r2SCAN meta-GGA run on Er2Ni3Si5 (#72) finished: modulus of rigidity = 83.3 GPa, elastic modulus = 210 GPa, Poisson ratio (ν) = 0.26, D_calc = 7.41 g/cm3, bulk modulus −V(∂P/∂V) = 148 GPa, universal elastic anisotropy index = 0.20
r2SCAN meta-GGA run on LaPt2Al4Si (P4/nmm) finished: modulus of rigidity = 60.0 GPa, elastic modulus = 154 GPa, Poisson ratio (ν) = 0.29, D_calc = 7.44 g/cm3, bulk modulus −V(∂P/∂V) = 121 GPa, universal elastic anisotropy index = 0.12
r2SCAN meta-GGA run on Ta2PdAl3 (#194) finished: modulus of rigidity = 116 GPa, elastic modulus = 287 GPa, Poisson ratio (ν) = 0.24, D_calc = 9.88 g/cm3, bulk modulus −V(∂P/∂V) = 181 GPa, universal elastic anisotropy index = 0.02
r2SCAN meta-GGA run on La3MgPt2AuIn2 (#38) finished: modulus of rigidity = 29.4 GPa, elastic modulus = 78.8 GPa, Poisson ratio (ν) = 0.34, D_calc = 9.55 g/cm3, bulk modulus −V(∂P/∂V) = 81.3 GPa, universal elastic anisotropy index = 0.66
r2SCAN meta-GGA run on Ba4Ca3 (#139) finished: modulus of rigidity = 7.5 GPa, elastic modulus = 18.5 GPa, Poisson ratio (ν) = 0.23, D_calc = 2.80 g/cm3, bulk modulus −V(∂P/∂V) = 11.6 GPa, universal elastic anisotropy index = 1.2
r2SCAN meta-GGA run on Ba2FeScAsO3 (#129) finished: modulus of rigidity = 48.1 GPa, elastic modulus = 121 GPa, Poisson ratio (ν) = 0.26, D_calc = 5.71 g/cm3, bulk modulus −V(∂P/∂V) = 82.5 GPa, universal elastic anisotropy index = 0.27
r2SCAN meta-GGA run on Ti4ZnC3 (#194) finished: modulus of rigidity = 117 GPa, elastic modulus = 286 GPa, Poisson ratio (ν) = 0.22, D_calc = 5.08 g/cm3, bulk modulus −V(∂P/∂V) = 169 GPa, universal elastic anisotropy index = 0.33
r2SCAN meta-GGA run on Y3Mg3Pd2Zn (#189) finished: modulus of rigidity = 21.4 GPa, elastic modulus = 58.2 GPa, Poisson ratio (ν) = 0.36, D_calc = 5.21 g/cm3, bulk modulus −V(∂P/∂V) = 68.6 GPa, universal elastic anisotropy index = 2.4
r2SCAN meta-GGA run on CaZrIr (P4/nmm) finished: modulus of rigidity = 15.2 GPa, elastic modulus = 42.6 GPa, Poisson ratio (ν) = 0.40, D_calc = 7.25 g/cm3, bulk modulus −V(∂P/∂V) = 71.6 GPa, universal elastic anisotropy index = 6.5
r2SCAN meta-GGA run on Gd2S3-type yttrium(III) oxide (#62) finished: modulus of rigidity = 74.4 GPa, elastic modulus = 193 GPa, Poisson ratio (ν) = 0.29, D_calc = 5.86 g/cm3, bulk modulus −V(∂P/∂V) = 153 GPa, universal elastic anisotropy index = 0.42; vs measured: Y2O3 (Ia-3): shear modulus = 65.9 GPa (ceramic, dynamic elastic sphere resonance), Young's modulus = 171.5 GPa, Poisson's ratio = 0.295 (293 K), bulk modulus = 146 GPa (powder, equation of state); Y2O3 (bixbyite, Ia-3): density = 5.04 g/cm³
r2SCAN meta-GGA run on ScFe2Si2 (#139) finished: modulus of rigidity = 62.7 GPa, elastic modulus = 163 GPa, Poisson ratio (ν) = 0.30, D_calc = 4.92 g/cm3, bulk modulus −V(∂P/∂V) = 133 GPa, universal elastic anisotropy index = 1.9
r2SCAN meta-GGA run on Lu2Ni12As7 (#174) finished: modulus of rigidity = 51.3 GPa, elastic modulus = 139 GPa, Poisson ratio (ν) = 0.36, D_calc = 9.35 g/cm3, bulk modulus −V(∂P/∂V) = 163 GPa, universal elastic anisotropy index = 0.05
r2SCAN meta-GGA run on CuAgZn2 (#123) finished: modulus of rigidity = 38.3 GPa, elastic modulus = 104 GPa, Poisson ratio (ν) = 0.36, D_calc = 8.98 g/cm3, bulk modulus −V(∂P/∂V) = 119 GPa, universal elastic anisotropy index = 4.4
r²SCAN+rVV10 run on BiAuS2 (#166) finished: modulus of rigidity = 7.0 GPa, elastic modulus = 20.3 GPa, Poisson ratio (ν) = 0.44, D_calc = 6.97 g/cm3, bulk modulus −V(∂P/∂V) = 43.8 GPa, universal elastic anisotropy index = 21
r2SCAN meta-GGA run on CuAs (P63/mmc) finished: modulus of rigidity = 29.7 GPa, elastic modulus = 81.9 GPa, Poisson ratio (ν) = 0.38, D_calc = 7.28 g/cm3, bulk modulus −V(∂P/∂V) = 114 GPa, universal elastic anisotropy index = 0.62
r2SCAN meta-GGA run on La4Pd12Au (#229) finished: modulus of rigidity = 24.8 GPa, elastic modulus = 69.6 GPa, Poisson ratio (ν) = 0.40, D_calc = 10.4 g/cm3, bulk modulus −V(∂P/∂V) = 122 GPa, universal elastic anisotropy index = 0.03
r2SCAN meta-GGA run on 2H-LiTaSe2 finished: modulus of rigidity = 52.7 GPa, elastic modulus = 128 GPa, Poisson ratio (ν) = 0.22, D_calc = 7.97 g/cm3, bulk modulus −V(∂P/∂V) = 74.0 GPa, universal elastic anisotropy index = 0.23
r2SCAN meta-GGA run on Sr2Pd6Sb (#12) finished: modulus of rigidity = 28.6 GPa, elastic modulus = 78.0 GPa, Poisson ratio (ν) = 0.37, D_calc = 8.57 g/cm3, bulk modulus −V(∂P/∂V) = 96.8 GPa, universal elastic anisotropy index = 0.65
r2SCAN meta-GGA run on La4CO3 (#65) finished: modulus of rigidity = 64.5 GPa, elastic modulus = 165 GPa, Poisson ratio (ν) = 0.28, D_calc = 7.07 g/cm3, bulk modulus −V(∂P/∂V) = 123 GPa, universal elastic anisotropy index = 0.19
r2SCAN meta-GGA run on PtAg4 (#12) finished: modulus of rigidity = 36.0 GPa, elastic modulus = 98.8 GPa, Poisson ratio (ν) = 0.37, D_calc = 12.4 g/cm3, bulk modulus −V(∂P/∂V) = 126 GPa, universal elastic anisotropy index = 1.2
r2SCAN meta-GGA run on LaCo6Si4 (P-6m2) finished: modulus of rigidity = 105 GPa, elastic modulus = 261 GPa, Poisson ratio (ν) = 0.25, D_calc = 7.23 g/cm3, bulk modulus −V(∂P/∂V) = 171 GPa, universal elastic anisotropy index = 0.05
r²SCAN+rVV10 run on C6H5BrN2O (#14) finished: modulus of rigidity = 3.8 GPa, elastic modulus = 10.3 GPa, Poisson ratio (ν) = 0.37, D_calc = 2.00 g/cm3, bulk modulus −V(∂P/∂V) = 12.0 GPa, universal elastic anisotropy index = 4.9
r2SCAN meta-GGA run on BaCo4As12 (Im-3) finished: modulus of rigidity = 80.7 GPa, elastic modulus = 195 GPa, Poisson ratio (ν) = 0.21, D_calc = 7.19 g/cm3, bulk modulus −V(∂P/∂V) = 111 GPa, universal elastic anisotropy index = 0.11
r2SCAN meta-GGA run on La2Sc2Si2O (I4/mmm) finished: modulus of rigidity = 56.1 GPa, elastic modulus = 137 GPa, Poisson ratio (ν) = 0.22, D_calc = 4.82 g/cm3, bulk modulus −V(∂P/∂V) = 80.8 GPa, universal elastic anisotropy index = 0.36